First-principles data

MACE-MPA-0 (machine-learned potential) predicts that Ti3V2Hf3 (Immm) has an E$_{f}$ of 0.14 eV/atom.
PET-OMat-S (machine-learned potential) predicts that La3CuPbS7 (P63) has an E$_{f}$ of -1.45 eV/atom.
DFT-HSE06 gives rhombohedral Co$_{2}$NiAl$_{4}$ (R$\bar{3}$m, rhombohedral) an E$_{f}$ of -0.42 eV/atom.
SCAN+rVV10 predicts that rhombohedral NaBe$_{4}$Sb$_{3}$ (R$\bar{3}$m, rhombohedral) has an E$_{f}$ of 0.11 eV/atom.
RPA@r2SCAN predicts that Li6PO5F (F-43m) has an E$_{f}$ of -2.44 eV/atom.
Experimentally, TiRu (Pm-3m) has a formation enthalpy of -154 kJ/mol (by calorimetry). DFT-PBEsol predicts that orthorhombic TiRu (Imma, orthorhombic) has an E$_{f}$ of -0.52 eV/atom.
DFT-PBEsol predicts that Li2ZnGeS4 (Pmn21) has an E$_{f}$ of -0.91 eV/atom.
DFT-HSE06 gives tetragonal Ti$_{3}$In (P4/mmm, tetragonal) an E$_{f}$ of -0.10 eV/atom.
RPA@r2SCAN gives trigonal La$_{2}$GeBr$_{2}$ (P$\bar{3}$m1, trigonal) (remark: doubtful: it includes the strain energy of another functional's geometry) an E$_{f}$ of -1.70 eV/atom.
SevenNet-l3i5 (machine-learned potential) gives orthorhombic TaNbBiO$_{7}$F (Amm2, orthorhombic) an E$_{f}$ of -2.08 eV/atom.
DFT-PBEsol predicts that Au4AlGa (Pmc21) has an E$_{f}$ of -0.26 eV/atom.
PET-OMat-S (machine-learned potential) gives tetragonal Nb$_{4}$W (I4/m, tetragonal) an E$_{f}$ of 0.00 eV/atom.
DFT (LDA) predicts that trigonal Sb$_{4}$TeSe$_{3}$I$_{4}$ (P3m1, trigonal) has an E$_{f}$ of -0.45 eV/atom.
DFT-PBEsol predicts that rhombohedral Cs$_{3}$MoO$_{3}$F$_{3}$ (R3, rhombohedral) has an E$_{f}$ of -2.51 eV/atom.
Experimentally, NiSe2 (Pa-3) has a formation enthalpy of -108.78 kJ/mol. r2SCAN+rVV10 predicts that NiSe2 (P63/mmc) has an E$_{f}$ of -0.15 eV/atom.
rVV10 gives orthorhombic C$_{8}$H$_{6}$Cl$_{2}$N$_{2}$ (Pca2$_{1}$, orthorhombic) an E$_{f}$ of -0.15 eV/atom.
DFT-PBEsol predicts that orthorhombic In$_{2}$SnGeGa$_{2}$Te$_{6}$ (Amm2, orthorhombic) has an E$_{f}$ of -0.20 eV/atom.
DFT (LDA) gives orthorhombic C$_{8}$H$_{6}$Br$_{2}$N$_{2}$ (Pca2$_{1}$, orthorhombic) (remark: doubtful: it includes the strain energy of another functional's geometry) an E$_{f}$ of -0.11 eV/atom.
DFT-PBEsol predicts that monoclinic MgBeHg$_{4}$S$_{6}$ (Cm, monoclinic) has an E$_{f}$ of -0.51 eV/atom.
DFT-HSE06 predicts that tetragonal Hf$_{3}$Si$_{2}$ (P4/mbm, tetragonal) has an E$_{f}$ of -0.86 eV/atom.
MACE-MPA-0 (machine-learned potential) predicts that IrCoCu2Al6 (P-3m1, No. 164) (P-3m1 atomic arrangement with 0% mixed pairs) has an E$_{f}$ of -0.48 eV/atom.
BEEF-vdW predicts that rhombohedral Cd$_{2}$Hg$_{3}$Te$_{5}$ (R3m, rhombohedral) has an E$_{f}$ of -0.20 eV/atom.
DFT-PBEsol predicts that monoclinic K$_{2}$LiYb$_{3}$S$_{6}$ (C2/m, monoclinic) has an E$_{f}$ of -1.60 eV/atom.
DFT-HSE06 gives BaAu (Pnma) (remark: doubtful: it includes the strain energy of another functional's geometry) an E$_{f}$ of -0.70 eV/atom.
SevenNet-l3i5 (machine-learned potential) predicts that monoclinic TiNi$_{2}$Al$_{5}$ (Cm, monoclinic) has an E$_{f}$ of -0.41 eV/atom.
DFT-PBEsol gives hexagonal LiBi (P6$_{3}$/mmc, hexagonal) an E$_{f}$ of -0.21 eV/atom.
PET-OMAD-S (machine-learned potential) predicts that hexagonal Cu$_{6}$Sn$_{2}$BiSb (P$\bar{6}$m2, hexagonal) has an E$_{f}$ of 0.16 eV/atom.
DFT-PBEsol gives Ag3NpO4 (Fmmm) an E$_{f}$ of -1.16 eV/atom.
rVV10 gives Cd3Sn2Se2Te3 (C2/m) (remark: doubtful: it includes the strain energy of another functional's geometry) an E$_{f}$ of -0.31 eV/atom.
As measured, WN (phase not stated) has a formation enthalpy of -24 kJ/mol, or -0.124 eV/atom. DFT-PBEsol predicts that orthorhombic WN (Pnma, orthorhombic) has an E$_{f}$ of -0.40 eV/atom.
DFT-r2SCAN gives tetragonal Cr$_{3}$FeCo$_{4}$ (I4/mmm, tetragonal) (remark: doubtful: the cell isn't fully relaxed) an E$_{f}$ of 0.24 eV/atom.
PBE+U gives triclinic Sr$_{5}$MoCr$_{4}$O$_{15}$ (P1, triclinic) an E$_{f}$ of -2.69 eV/atom.